Simulation summary

formula & space group & case & method & remark & result & expt. \\
\hline
CuTa2Sb3 & P-4m2 & - & HSE12 & - & cell volume per atom 19.4 Å3/atom & - \\
Nb8Fe & Fmmm & - & HSE06 & - & N(E) within ~0.2 eV of EF 0.785 states/eV per atom & - \\
Zr4Pd5In & P4/mmm & - & r2SCAN & - & mass density 9.076 g/cc; mean nearest-neighbour distance 2.860 Å; cell parameter a 3.355 Å; c 16.44 Å; ⟨d⟩ from the Zr site to its 8 NNs 2.877 Å & - \\
FeNi₃S₄ & P4̄3m, #215 & - & PBEsol+SOC & - & N(E) within ~0.2 eV of EF 0.582 states/eV per atom; maximum site-projected spin moment 0.647 μB; magnitude of the largest atomic orbital magnetic moment 0.009 μB & - \\
C₈H₆I₂N₂ & Pca2₁, #29 & - & rVV10 & - & cell volume per atom 13.0 Å3/atom & - \\
La₃TaS₇ & Cmcm, #63 & - & HSE06 & - & calculated Eg^dir 1.995 eV & - \\
Cd3Zn3Se5Te & P3m1 & - & PET-MAD-S 1.6 (machine-learned potential) & - & formation energy -0.75 eV atom⁻¹ & - \\
SrScAg₂Ga₂ & P3̄m1, #164 & - & optB88-vdW & - & cell volume per atom 22.4 Å3/atom & - \\
HgMg5Se4Te2 & P3m1 & - & PBEsol & - & harmonic average of the effective mass of holes over crystal directions 0.342 mₑ & - \\
Sc₈Pt₄Cu₂ZnCd & P2/m, #10 & -2.4% (001) biaxial strain, out-of-plane dimension fixed & HISS & - & N(E) within ~0.4 eV of EF 0.410 states/eV per atom & - \\
CaMgPb₂P₄ & Aem2, #39 & - & MACE-MPA-0 (machine-learned potential) & - & cell volume per atom 29.1 Å3/atom & - \\
BeSe2 & P63/mmc & at 2 GPa & PBEsol & - & mass density 5.092 g/cc; mean nearest-neighbour distance 2.400 Å; smallest separation between any beryllium atom and another atom 2.400 Å & - \\
LiGe₂ & R3̄m, #166 & - & HSE06 & doubtful: it includes the strain energy of another functional's geometry & formation energy -0.09 eV atom⁻¹ & - \\
C40 CrSi2 & P6222 & - & PBEsol & - & calculated VBM–CBM gap 0.33 eV & band gap 0.35 eV (C40 hexagonal, indirect) \\
chalcopyrite-type CuPN₂ & - & uniaxial [001] strain of -2.4% & PET-OMat-S (machine-learned potential) & - & cell volume per atom 9.7 Å3/atom & - \\
ZrMo₃Se₂Te₆ & P3m1, #156 & in the TiMo₃Se₂Te₆ lattice & vdW-DF2 & - & N(E) within ~0.4 eV of EF 0.318 states/eV per atom & - \\
Ca₃Cu₂O₅ & Immm, #71 & - & r2SCAN & - & maximum first-shell O–neighbour separation r_max 1.942 Å & - \\
Ni₄AuSn₅ & P4/mmm, #123 & - & PBEsol & - & cell volume per atom 16.8 Å3/atom & - \\
ordered Sc₀.₇₅Al₀.₂₅N & P2/m, #10 & ε_biax = +0.75% in the (100) plane & PBEsol & - & cell volume per atom 10.7 Å3/atom & - \\
Hf₂SnO & Fdd2, #43 & - & r2SCAN & - & maximum first-shell Sn–neighbour separation r_max 3.325 Å & - \\
BiNi₂GaO₆ & R3, #146 & ε_biax = -2.4% in the (112̄0) plane & r2SCAN & - & maximum site-projected spin moment 1.505 μB; E_strained − E_unstrained 10.19 meV/atom; mean in-plane stress (negative in compression) -6.620 GPa & - \\
La₂Hf₂O₅Se₂ & I4/mmm, #139 & ε_biax = -0.75% in the (001) plane & r2SCAN & - & ε⊥ (normal to the (001) plane) 0.920 % & - \\
Sr₂GeO₂Te₂ & C2/m, #12 & - & B3PW91 & - & calculated VBM–CBM gap 1.77 eV & - \\
NbPtCo₂ & Amm2, #38 & - & PBEsol & - & formation energy -0.37 eV atom⁻¹ & - \\
Sn3S4Te2 & P3m1 & - & rev-vdW-DF2 & - & cell volume per atom 25.8 Å3/atom & - \\
TaNbInB & P-3m1 & - & r2SCAN & - & formation energy -0.47 eV atom⁻¹ & - \\
Ga₄PAsSb₂ & Amm2, #38 & under an applied pressure of 0.5 GPa & r2SCAN & - & strong-absorption onset (α = 10 μm⁻¹) 1.789 eV; R(589 nm) 38.67 %; 589 nm refractive index 4.116; 589 nm extinction coefficient 0.821; 193 nm refractive index 1.135; 193 nm extinction coefficient 2.547 & - \\
Sr₂CoZnO₂Se₂ & P3m1, #156 & - & mBEEF & - & cell volume per atom 20.9 Å3/atom & - \\
Ca₄Pd₃PtZn₂ & C2, #5 & - & PBEsol & without LO-TO splitting & highest Γ-point phonon frequency 226 cm^-1 & - \\
K₄WO₅ & I4, #79 & - & PBEsol+D3(BJ)-ATM & - & effective mass of electrons 0.80 mₑ & - \\
Heusler MnCo₂Ge & - & ε_biax = +1.6% in the (001) plane & PET-OMat-S (machine-learned potential) & - & cell volume per atom 11.9 Å3/atom & - \\
ordered Zr₀.₅Ti₀.₅O₂ & I4₁md, #109 & under an applied pressure of 12 GPa & HSE06 & - & calculated VBM–CBM gap 4.06 eV & Zr0.5Ti0.5O2 (alloy, Pbcn) at ambient pressure: band gap 3.65 eV (diffuse reflectance at room temperature) \\